- Ba3O9Sc4 (R-3, rhombohedral): DD-r2SCANH+SOC calculated energy band gap 5.88 eV
- AuBa2Si (R3m, rhombohedral): r2SCAN ab-plane electron-phonon resistivity at 300 K 39.68 uOhm cm, phonon-limited resistivity along the c axis at 300 K 154.8 uOhm cm, total EPC strength λ 0.339, electronic mean free path at T = 300 K 7.705 nm
- MgO8S2Sr (P-3m1, trigonal): LDA mean atomic volume 12.6 Å3/atom
- Cd6S5Se (C2/m): PET-MAD-S 1.6 (machine-learned potential) (remark: without LO-TO splitting) highest optical phonon frequency at Γ 277 cm⁻¹
- Li2InGaSe4 (I-4): r2SCAN+D3(BJ)-ATM electron band mass 0.26 m_e
- Rh3PdGa2 (P2/m): r2SCAN calculated energy band gap 0.00 eV
- GaS (Pnnm, orthorhombic), uniaxially strained by +2% along [100], zero transverse strain: PBEsol (remark: without LO-TO splitting) highest optical phonon frequency at Γ 386 cm⁻¹ [lab value: unstrained GaS (layered hexagonal, P63/mmc): highest zone-centre phonon 359 cm⁻¹ (Raman spectroscopy)]
- Ga3N5Y2 (Imm2, orthorhombic): HSE06 E_f -0.86 eV per atom
- F6SrV (R-3m, rhombohedral), (11-20) in-plane biaxial strain of -1%: HSE06 net spin moment 0.12 Bohr magnetons per atom
- Cu2In2STe3 (C2, monoclinic): HSE06 calculated energy band gap 1.02 eV
- Cl3KV (P6_3/mmc, hexagonal): r2SCAN (remark: not the ground state) frequency of the lowest Γ-point optical mode (negative values denote imaginary frequencies) -30.00 cm⁻¹
- Ag3NbS4 (I-43m, cubic): AM05 (remark: doubtful) ⟨ε∞⟩ 11.48, static refractive index n(0) averaged over directions 3.388
- RbKMgH4 (I4mm): PBEsol+D3(BJ) (remark: doubtful) harmonic mean of the directional hole effective masses 0.685 m_e
- MoNbSi3Ti3 (P4mm, tetragonal): PBEsol E_f -0.41 eV per atom
- CuMoZn2 (P4/mmm, tetragonal): r2SCAN E_f -0.01 eV per atom
- Co4Si (I4/m, tetragonal), uniaxially strained by -1.5% along [001], zero transverse strain: PBEsol frequency of the lowest Γ-point optical mode (negative values denote imaginary frequencies) 197.8 cm⁻¹
- WMo2 (Fd-3m): PBEsol E_f 0.39 eV per atom
- As4Mg2SiSn (I-4, tetragonal): r2SCAN+D3(BJ)-ATM (remark: doubtful) electron band mass 0.15 m_e
- Cs2Zn2SnTe4 (C2/m): r2SCAN+SOC calculated smallest direct gap 1.021 eV
- vacancy-ordered double perovskite Cs2I6Pt: BLYP calculated energy band gap 0.49 eV [lab value: band gap 1.3 eV (powder, experimental gap)]
- Al2AsIn2PSb2 (Fmm2, orthorhombic), +1% strain applied along the [100] axis: r2SCAN+D3(BJ) total energy per atom referenced to zero strain 0.746 meV per atom, tension-positive uniaxial stress 0.860 GPa
- PdSb3Ta2 (P-4m2, tetragonal): HSE06 calculated energy band gap 0.00 eV
- CHfZr (P3m1, trigonal): HSE06 bulk modulus K 137 GPa
- As4Ga2SiZn (I-42m, tetragonal), +2% biaxial strain in (100), no Poisson relaxation: HISS (remark: without LO-TO splitting) highest optical phonon frequency at Γ 391 cm⁻¹
- Au2KNaTe2 (Amm2, orthorhombic), fixed KNaAu2Se2 cell: HSE06 calculated smallest direct gap 2.592 eV
- rock-salt CdS (Fm-3m, cubic), -1% strain applied along the [111] axis: MS-B86bl total energy per atom referenced to zero strain 0.705 meV per atom, tension-positive uniaxial stress -0.896 GPa
- IrSb3 (Im-3), -0.8% biaxial strain in the (111) plane: SOGGA total energy per atom referenced to zero strain 2.059 meV per atom, average in-plane stress (σxx + σyy)/2 (tensile > 0) -1.675 GPa
- SrTiIrGa (F-43m): r2SCAN mean atomic volume 18.1 Å3/atom
- CdMgSSe3Zn2 (Cm, monoclinic): HSE06 density 4.558 g/cm3, mean nearest-neighbour (NN) spacing 2.449 Å, lattice parameter a 8.196 Å, unit cell dimension b 8.158 Å, c-axis lattice parameter 7.136 Å, interaxial angle β in the conventional cell 125.0 °
- InAl3NSb3 (R3m): PBEsol electronic DOS in a window of about ±0.2 eV centered on the Fermi energy 0.127 states/eV per atom, Voigt–Reuss–Hill shear modulus 22.56 GPa, Young's modulus (Voigt–Reuss–Hill average) 59.92 GPa, elastic constant C11 86.07 GPa, elastic constant C12 43.55 GPa, elastic constant C13 38.03 GPa
- Au2Nb (I4/mmm, tetragonal): MACE-MPA-0 (machine-learned potential) mean atomic volume 17.7 Å3/atom [lab value: Au2Nb (P6/mmm): volume 16.89 Å³/atom (diffraction)]
- Ba2SrO3 (Immm): SevenNet-0 (machine-learned potential) bulk modulus K 68 GPa